orthorhombic antimony selenide iodide in Pnma, No. 62, (100) plane strained biaxially by -2.4% / PET-OMAD-S+D3(BJ) (machine-learned potential) / volume per atom: 27 Å³/atom [observed: unstrained SbSeI (Pnma): volume = 31.15 Å³/atom (diffraction)]
monoclinic Ni2Cr3NaO8 in Cm, No. 8 / PBE+U / volume per atom: 11 Å³/atom
rhombohedral ZnCd4Mg2S7 in R-3m, No. 166, (0001) plane strained biaxially by +2% / PET-OMAD-S (machine-learned potential) / volume per atom: 19 Å³/atom
Fe3Co2Ni in P-3m1, +2.25% biaxial strain in the (0001) plane / PET-OMat-S (machine-learned potential) / volume per atom: 12 Å³/atom
rhombohedral SnPbAs2 in R3m, No. 160, at 1 GPa / PBE+D3(BJ) / volume per atom: 33 Å³/atom
MnPtTe2 in Imm2 / GGA-PBEsol / volume per atom: 21 Å³/atom
KLaRu2O6 in Amm2 / MACE-MPA-0+D3(BJ) (machine-learned potential) / volume per atom: 12 Å³/atom
rhombohedral TiHfPb2O6 in R3m, No. 160 / PBE+U / volume per atom: 14 Å³/atom
MnSiSb2 in P3m1, +1.5% biaxial strain in the (0001) plane / LDA / volume per atom: 26 Å³/atom
rhombohedral Ni2PtFe in R-3m, No. 166, under uniaxial strain of +1% in the [0001] direction / EAM (force field) / volume per atom: 12 Å³/atom
tetragonal NbTiN2 in P4/mmm, No. 123, under uniaxial strain of +2% in the [100] direction / MACE-MPA-0 (machine-learned potential) / volume per atom: 10 Å³/atom
rhombohedral ZnCdSeTe in R3m, No. 160 / GGA-PBE / volume per atom: 30 Å³/atom